Computed values

Crystal  Symmetry  Case  measured  Method  Remark  Result
Ni8Ge3Si  Imm2  neutral Ni vacancy (site 2 of 5), 36-atom cell, from the pure elements  -  optB86b-vdW  doubtful: it includes the strain energy of another functional's geometry  E_form 0.24 eV
Cd2MgO3  Cmc2_1  point defect Ag(Cd), 1 in 12  -  HSE06  -  calculated maximum gap around the Fermi energy 1.638 eV; calculated gap between the highest occupied and lowest unoccupied levels 1.638 eV; net spin magnetic moment per cell 1 μ_B; maximum local spin moment 0.426 μ_B
Bi2MnSr  C2  point defect V(Mn)^× (site 2 of 2), 32-atom cell, from the pure elements  -  r2SCAN  doubtful: it includes the strain energy of another functional's geometry  E_form 0.81 eV
PbAl2Br6  R3  -  -  optPBE-vdW  -  ΔEf -1.25 eV/atom
ordered Sc3.5Ga1.5N  Cmmm  point defect Ga(i)^×, 24-atom cell, from the pure elements  -  r2SCAN-L  doubtful: it includes the strain energy of another functional's geometry  E_form 1.09 eV
Al2Nb3C  P4_132  point defect Cd(Nb), 1 in 12  -  r2SCAN  -  calculated gap between the highest occupied and lowest unoccupied levels 0.000 eV
Cu3Pd4Pt  Pmma  point defect Pt(Cu)^× (site 1 of 3), 32-atom cell  -  PBEsol  -  electronic DOS in a window of about ±0.4 eV centered on the Fermi energy 0.968 states/eV per atom
Al4GaPt  I4_1/amd  -  -  PET-OMat-S (machine-learned potential)  -  lowest Γ-point phonon frequency excluding acoustic modes (imaginary reported as negative) 100.8 cm-1
Bi3ZnMg3K  R3m  -  -  HSE06  -  electronic DOS in a window of about ±0.4 eV centered on the Fermi energy 0.072 states/eV per atom
Pd4RuSc5  P4/mmm  -  -  r2SCAN  -  length of lattice vector a 3.261 Å; c-axis lattice parameter 16.47 Å; mass per unit volume 7.123 g/cc; average distance from each atom to its closest neighbor 2.816 Å; shortest interatomic distance d_min 2.766 Å
AlDy(1 1 0)  Pm-3m  5.0 Å film  -  PBEsol  -  film thickness measured between the outermost atomic centers 3.243 Å
CaCdI4  C2/m  -  -  HSE06+D3(BJ)  -  calculated maximum gap around the Fermi energy 3.326 eV; calculated gap between the highest occupied and lowest unoccupied levels 3.326 eV
orthorhombic CuGeO3  Pmma  isolated sheet, 1 layer  -  HSE12  not the ground state  VBM depth below vacuum 8.51 eV
MnPt2Sn4  R-3m  (10-11) surface, 11.1 Å film  -  LDA  doubtful: it includes the strain energy of another functional's geometry  specific surface energy 1.10 J/m2
Al4Pd3PtLa2  P-4m2  point defect Si(Al) (site 2 of 3), 1 in 16  -  PBEsol  -  electronic DOS in a window of about ±0.4 eV centered on the Fermi energy 0.707 states/eV per atom
CuNi3(0 1 0)  C2/m  6.2 Å film  -  r2SCAN  -  electronic DOS in a window of about ±0.2 eV centered on the Fermi energy 1.030 states/eV per atom; spin polarization near the Fermi level -72.51 %; maximum local spin moment 0.839 μ_B
La8Sb5S3  R-3m  -  -  MS1  -  ΔEf -1.65 eV/atom
In6GaTe4Se3  Cm  -  -  MS-PBEl  -  electronic DOS in a window of about ±0.4 eV centered on the Fermi energy 0.389 states/eV per atom
K2PdNiH6  P-3m1  (11-20) surface, 11.2 Å film  -  PET-OMat-S (machine-learned potential)  -  specific surface energy 0.29 J/m2
IrSn  Cmcm  -  IrSn (P63/mmc): volume 19.05 Å³/atom (diffraction)  PBEsol  -  atomic volume 19.1 Å^3/atom
AlGaRh2Mn2Ti2  P-4m2  point defect V(Ga)^×, 32-atom cell  -  PBEsol+DMFT  -  largest lasting magnetic moment of any d shell in the paramagnetic regime 2.838 μ_B; largest instantaneous d-shell moment m_inst 3.152 μ_B
RbNa2TaSe4  I-42m  (100) surface, 7.5 Å film  -  BEEF-vdW  -  EA 3.76 eV
NbGe2  P6422  Ti substituting for Nb, 1 in 9  -  PET-OMat-S (machine-learned potential)  -  substitution energy E_sub -0.25 eV
Si5C  Cm  point defect Al(Si) (site 3 of 10), 1 in 30  -  r2SCAN  -  length of lattice vector a 11.86 Å; lattice parameter b 3.532 Å; c-axis lattice parameter 10.32 Å; avg. dopant–NN distance (2 neighbors) 2.068 Å; change in average atomic volume 0.147 %